Computed values

* Rb<sub>6</sub>Au<sub>2</sub>IBr<sub>3</sub> (C2, no. 5): LDA (remark: doubtful: it includes the strain energy of another functional's geometry) formation energy -1.32 eV/atom
* Sr<sub>3</sub>PCl<sub>3</sub> (Pm-3m, no. 221): r²SCAN formation energy -2.33 eV/atom
* Sr<sub>2</sub>IrPtN<sub>2</sub> (Pmmm, no. 47): MACE-MPA-0 (machine-learned potential) shear modulus (Hill average) 36.30 GPa, Young's modulus (Hill average) 94.99 GPa, Poisson's ratio (Hill average) 0.308, longitudinal speed of sound in a polycrystal 3.900 km/s, transverse speed of sound in a polycrystal 2.053 km/s, elastic Debye temperature 256.2 K
* NaGaAs (C2/m, no. 12), ε<sub>biax</sub> = -3% in the (001) plane, all other strains zero: B3LYP lowest optical phonon at the zone centre (negative if imaginary) 81.50 cm⁻¹
* Sr<sub>3</sub>VPO<sub>8</sub> (R3m, no. 160): HSE bulk modulus 87 GPa
* zinc-blende CdTe: r²SCAN volume 35.3 Å³/atom [measured: volume 34.01 Å³/atom (diffraction)]
* MgGa<sub>2</sub>SnO<sub>6</sub> (R3, no. 146): GGA-PBEsol electron effective mass 0.24 m_e
* Mg4IrAuSn2 (P-6m2): rVV10 formation energy -0.29 eV/atom